DFT results

* CaRu₂BPb₂ (P4/mmm): PET-OMAD-S (machine-learned potential) G_VRH 41.52 GPa, E_Hill 109.1 GPa, C11 240.5 GPa, C12 52.09 GPa, C13 58.22 GPa, C33 111.3 GPa
* SrLi2S2 (I41/amd): SevenNet-0+D3(BJ) (machine-learned potential) G_VRH 18.03 GPa, E_Hill 47.43 GPa, C11 82.46 GPa, C12 13.52 GPa, C13 23.51 GPa, C33 104.5 GPa
* intermetallic Nb₃W₂Mo₃ (Immm): PET-OMat-S (machine-learned potential) G_VRH 83.91 GPa, E_Hill 224.6 GPa, Poisson's ratio νH in the Hill approximation 0.339, polycrystalline P-wave velocity 5.446 km s⁻¹, shear sound speed (polycrystalline) 2.691 km s⁻¹, Debye temperature from elastic constants 351.6 K
* B2 YZn (Pm3̄m): PET-MAD-S 1.6 (machine-learned potential) G_VRH 33.53 GPa, E_Hill 85.58 GPa, C11 100.1 GPa, C12 45.48 GPa, C44 38.46 GPa, Poisson's ratio νH in the Hill approximation 0.276 [experimental value: C11 = 94 GPa, C12 = 46.5 GPa (single crystal, single-crystal measurement), C44 = 47.3 GPa (single crystal, single-crystal measurement)]
* Sr3Al2O6 (R-3c): DFT-PBEsol G_VRH 21.29 GPa, E_Hill 58.26 GPa, C11 148.2 GPa, C12 90.95 GPa, C13 31.58 GPa
* intermetallic NbAuGa (P6̄m2): PET-MAD-S 1.6 (machine-learned potential) G_VRH 57.78 GPa, E_Hill 155.7 GPa, C11 251.4 GPa, C12 165.4 GPa, C13 120.8 GPa, C33 224.5 GPa
* molybdenum germanide MoGe₂ (P6₂22): DFT-r2SCAN G_VRH 116.3 GPa, E_Hill 286.0 GPa, C11 316.3 GPa, C12 70.70 GPa, C13 114.2 GPa, C33 371.2 GPa
* intermetallic TaPd₇ (Fm3̄m): GFN1-xTB (tight binding) G_VRH 55.52 GPa, E_Hill 150.0 GPa, C11 219.4 GPa, C12 141.4 GPa, C44 70.34 GPa, Poisson's ratio νH in the Hill approximation 0.351